Calculated properties

Ag2TcBr6 (space group R-3), sheet, 1 layer
functional: MS-B86bl
remark: doubtful: it includes the strain energy of another functional's geometry
E_f: -0.2 eV per atom

Ag₂AuVSe₄ (space group P4̄2m)
functional: HSE
E_f: -0.4 eV per atom

Nb₂SnO₆ (space group C2/m)
functional: r²SCAN
E_f: -2.6 eV per atom

Heusler Rh2CuSn (space group Fm-3m)
functional: DFT-LDA
remark: doubtful: it includes the strain energy of another functional's geometry
E_f: -0.3 eV per atom

CsNa₂TaS₄ (space group I4̄2m)
functional: GGA-PBEsol
E_f: -1.2 eV per atom

Mo₃W₃Ir₄Ni₂ (space group Imm2)
functional: BEEF-vdW
remark: doubtful: it includes the strain energy of another functional's geometry
E_f: 0.0 eV per atom

Pd₄Ni₅ (space group I4/mmm)
functional: HSE
remark: doubtful: it includes the strain energy of another functional's geometry
E_f: -0.2 eV per atom

C54-titanium disilicide
functional: GGA-PBEsol
E_f: -0.7 eV per atom
measured: formation enthalpy = -171 kJ/mol (solute-solvent drop calorimetry)

PtNi₂CuAl₂ (space group P4mm)
functional: WC
remark: doubtful: it includes the strain energy of another functional's geometry
E_f: -0.4 eV per atom

Ca₃PBrCl₂ (space group P4/mmm)
functional: vdW-DF2
E_f: -2.3 eV per atom

Au₅Sn₂Sb₂ (space group C2/m)
functional: N12
remark: doubtful: it includes the strain energy of another functional's geometry
E_f: 0.0 eV per atom

In₃GaP₃Sb (space group Amm2)
functional: mBEEF
remark: doubtful: it includes the strain energy of another functional's geometry
E_f: -0.3 eV per atom